DFT results

compound & symmetry & case & theory & remark & result & observed \\
\hline
rhombohedral perovskite CsGeI₃ & - & - & PBE0 & - & volume per atom 45.2 Å³/atom & volume = 42.79 Å³/atom (293 K, diffraction) \\
rock-salt BaO & - & - & DFT (PBE) & without LO-TO splitting & ω_max(Γ) 71 1/cm & highest zone-centre phonon = 146 cm⁻¹ (infrared TO mode) \\
TbPO4 & I41/amd & - & HSEsol & 4f levels left out & calculated E_g (direct) 8.04 eV & - \\
sodalite-type Al₆Ca₄O₁₆W & I-43m, #217 & - & B3LYP & - & E_f -3.32 eV atom⁻¹ & - \\
thenardite-type Cd₂O₄Si & - & - & HSE06+D3 & - & volume per atom 12.3 Å³/atom & - \\
ZnAs & Pbca & - & BLYP & - & calculated E_g (direct) 0.40 eV & - \\
S₄Sc₂Zn thiospinel & - & based on the r2SCAN crystal structure & HISS & - & calculated band gap E_g 2.07 eV & band gap = 2.07 eV (powder, diffuse reflectance) \\
szomolnokite (FeSO₄·H₂O) & C2/c, #15 & - & hybrid DFT (HSE06) & - & site-resolved spin magnetic moment of Fe 3.48 μB & - \\
zinc-blende HgSe & F-43m, #216 & - & r2SCAN-L & - & calculated band gap E_g 0.00 eV & band gap = 0.0 eV (zero-gap material) \\
As₂BaMn₂ & I4/mmm, #139 & - & DFT (PBE) & - & volume per atom 22.4 Å³/atom & - \\
MnPS₃ & C2/m, #12 & - & SCAN & - & site-resolved spin magnetic moment of Mn 4.34 μB & ordered moment = 4.43 μB (monoclinic layered, antiferromagnetic, for Mn, neutron powder diffraction) \\
Ir₃La & R-3m, #166 & - & DFT (r2SCAN) & - & net magnetization 0.00 μB/atom & - \\
eulytite-type Bi₄Ge₃O₁₂ & - & - & DFT (PBE) & - & lattice parameter a 10.702 angstrom & a = 10.513 Å (X-ray diffraction) \\
Ru₂SiV & Fm-3m, #225 & - & DFT (r2SCAN) & - & lattice parameter a 5.897 angstrom & - \\
MgAgAs-type HfNiSn & - & - & HSEsol & - & calculated E_g (direct) 1.47 eV & - \\
CdGe₂Na₂S₆ & Cc, #9 & - & hybrid DFT (HSE06) & - & volume per atom 24.6 Å³/atom & volume = 23.93 Å³/atom (293 K, diffraction) \\
AuLa & Pnma, #62 & - & rVV10 & - & volume per atom 28.5 Å³/atom & - \\
kamiokite (Fe₂Mo₃O₈) & - & - & r2SCAN0 & - & calculated band gap E_g 2.95 eV & optical gap = 1.0 eV (taken as a direct gap, at room temperature, from a Tauc plot of absorption, on a single crystal) \\
rhodochrosite (CMnO₃) & - & - & PBE+U & - & volume per atom 10.8 Å³/atom & volume = 10.32 Å³/atom (diffraction) \\
La₂O₆S & C2/c, #15 & - & r2SCANh & - & E_f -2.99 eV atom⁻¹ & - \\
full-Heusler Co₂SiTi & - & - & r2SCAN+D3 & - & E_f -0.73 eV atom⁻¹ & formation enthalpy = -245 kJ/mol (give or take 0.018, at 298 K, by direct synthesis calorimetry) \\
BaS₂Sn & P2₁/c, #14 & - & rVV10 & - & lattice parameter a 6.171 angstrom; b 12.342 angstrom; length of lattice vector c 6.312 angstrom; beta 95.75 degrees & a = 6.092, b = 12.162, c = 6.246 Å (monoclinic, P21/c setting, powder XRD, on the paper's own axes) \\
anatase O₂Ti & - & - & r2SCANh & - & volume per atom 11.3 Å³/atom & volume = 11.17 Å³/atom (diffraction) \\
vacancy-ordered double perovskite Cs₂I₆Te & - & - & revPBE+D3 & - & calculated E_g (direct) 1.63 eV & - \\
beta-NaFeO2-type InLiS₂ & - & - & PBE+D3 & - & E_f -0.98 eV atom⁻¹ & - \\
AlB2-type B₂Mg & - & - & r2SCAN0 & - & c33 305 GPa; c44 81.1 GPa; c66 194 GPa & - \\
delta-NV & - & - & DFT (LDA) & - & c33 734 GPa; c44 136 GPa; c66 136 GPa & NV (cubic, Fm-3m): C44 = 138 GPa (epitaxial single-crystal film on MgO(001), 1.2 um thick, SAW velocity directional variation) \\
cubic Laves phase HfV₂ & - & - & DFT (r2SCAN) & - & rigidity modulus μ of the isotropic aggregate 35.3 GPa; Young's modulus (isotropic average) 96.2 GPa; c11 153 GPa; c12 81.6 GPa; c13 107 GPa; c33 196 GPa & C11 = 128 GPa (Laves C15, 200 K), C12 = 102 GPa (Laves C15, 200 K) \\
L12 FePd₃ & Pm-3m, #221 & - & RPBE & - & E_f -0.12 eV atom⁻¹ & formation enthalpy = -63.99 kJ/mol (high-temperature direct synthesis calorimetry) \\
spinel Ga₂O₄Zn & Fd-3m, #227 & based on the r2SCAN crystal structure & CAM-B3LYP & - & calculated E_g (direct) 7.77 eV & - \\
EuKS₄Si & P2₁, #4 & - & PBE0 & - & calculated band gap E_g 1.87 eV & band gap = 1.72 eV \\
Ba₂O₇Si₂Zn & C2/c, #15 & - & B3LYP & - & ε_∞ 2.84 & - \\